First-principles data

La5Ir2O12 (space group C2/m), Mn substituting for Ir, 1 in 4 by DFT-r2SCAN -> D(E) averaged from about 0.4 eV below to about 0.4 eV above E_F 0.164 states/eV per atom, spin polarization ratio near the Fermi energy 14.14 %, net μ_spin per cell 1.996 μ_B, maximum site-projected spin moment 2.667 μ_B
NSZr4, (110) thin film, ~8 Å thick ({100} of the parent tetragonal lattice), outermost S replaced by O by DFT-HSE06 -> D(E) averaged from about 0.2 eV below to about 0.2 eV above E_F 0.582 states/eV per atom
GdVO4, (100) film, about 7 Å thick, with S for the outermost O by DFT-r2SCAN -> CBM depth below vacuum 4.78 eV
trigonal ordered CdTe0.125Se0.5S0.375 (space group P3m1, No. 156) by DFT-r2SCAN -> mean atomic volume 28.3 Å3/atom
trigonal ordered CaAuP0.5Sb0.5 (space group P3m1, No. 156), neutral point defect V_P, 24-atom cell, chemical potentials of the pure elements by DFT-PBEsol -> E_form 2.06 eV
monoclinic MnNiS4 (space group C2/m, No. 12), free-standing 2D crystal, thickness 1 layer by r2SCAN+rVV10 -> VBM depth below vacuum 5.91 eV
TaMo3Ge4Si4 (space group Pm) by DFT-PBEsol -> D(E) averaged from about 0.4 eV below to about 0.4 eV above E_F 0.215 states/eV per atom
triclinic ordered Al0.5Ga0.5PS3Se (space group P1, No. 1) by DFT-HSE06 (remark: doubtful: it includes the strain energy of another functional's geometry) -> ΔH_mix relative to AlPS3Se (P1) and GaPS3Se (P1) 0.126 meV/atom
tetragonal yttrium digermanate (space group P43212, No. 96) by SevenNet-0+D3(BJ) (machine-learned potential) -> mean atomic volume 13.3 Å3/atom [observed: volume 13.02 Å³/atom (diffraction)]
rhombohedral cadmium carbodiimide (space group R-3m, No. 166), point defect Pt_Cd, 1 out of 16 by vdW-DF (remark: doubtful: it includes the strain energy of another functional's geometry) -> energy of substitution 3.04 eV
tetragonal ordered BaIn0.5Ga3.5 (space group P-4m2, No. 115), neutral point defect Ba_Ga (site 2 of 5), 30-atom cell, chemical potentials of the pure elements by SevenNet-0 (machine-learned potential) -> E_form 0.68 eV
orthorhombic Ge3Lu3Ru2 (space group Cmcm, No. 63) by PET-OMAD-S (machine-learned potential) -> mean atomic volume 18.6 Å3/atom
trigonal palladium ditelluride (space group P-3m1, No. 164), point defect Cl_Te, 1 out of 36 by DFT-r2SCAN -> avg. dopant–NN distance (3 neighbors) 2.718 Å, relative change in volume per atom -0.125 %
NiPtBi2O8 (space group P2/m), Sn substituting for Bi, 1 in 4 by DFT-r2SCAN -> lattice constant a 4.627 Å, cell length b 6.542 Å, lattice constant c 4.661 Å, avg. dopant–NN distance (6 neighbors) 2.072 Å, relative change in volume per atom -2.655 %
rhombohedral ordered Cs0.75K0.25HfTe2 (space group R3m, No. 160) by PET-OMat-S (machine-learned potential) -> mean atomic volume 34.1 Å3/atom
rhombohedral CaClSTl (space group R3m, No. 160), free-standing 2D crystal, thickness 1 layer by r2SCAN+rVV10 (remark: doubtful) -> CBM depth below vacuum 4.02 eV
tetragonal Cu5Rh (space group P4/mmm, No. 123) by PET-MAD-S 1.6 (machine-learned potential) -> formation enthalpy 0.04 eV atom⁻¹
La2Co2Ge2N (space group C2/m), (010) surface, 3.9 Å film by vdW-DF3-opt2 (remark: doubtful: it includes the strain energy of another functional's geometry) -> E_surf 1.53 J m-2
hexagonal InN2SbTi4(11-20) (space group P-6m2, No. 187), 6.3 Å thick by DFT-r2SCAN -> ⟨d_NN⟩ 2.216 Å, film thickness (nucleus to nucleus) 5.746 Å, smallest interatomic separation 1.951 Å
hexagonal FeN3Sr3 (space group P63/m, No. 176), point defect Bi_Sr, 1 out of 12 by PBEsol+DMFT -> largest lasting magnetic moment of any d shell in the paramagnetic regime 2.114 μ_B, max. instantaneous d moment 2.506 μ_B
monoclinic ordered Ag2Al0.25Ga0.75 (space group Cm, No. 8) by DFT-r2SCAN -> D(E) averaged from about 0.4 eV below to about 0.4 eV above E_F 0.291 states/eV per atom, ΔH_mix relative to Ag2Al (Cmmm) and Ag2Ga (Cmmm) 3.074 meV/atom
trigonal CsF6HgSc (space group P312, No. 149), neutral point defect Ne_i, 27-atom cell, chemical potentials of the pure elements by DFT-PBEsol -> E_form 0.11 eV
tetragonal Al9NbTa2 (space group I4/mmm, No. 139), neutral point defect Al_Nb, 48-atom supercell by DFT-r2SCAN -> D(E) averaged from about 0.4 eV below to about 0.4 eV above E_F 0.241 states/eV per atom
cubic AgScZn2 (space group Fm-3m, No. 225), point defect Hf_Sc, 1 out of 8 by DFT-r2SCAN -> D(E) averaged from about 0.4 eV below to about 0.4 eV above E_F 0.341 states/eV per atom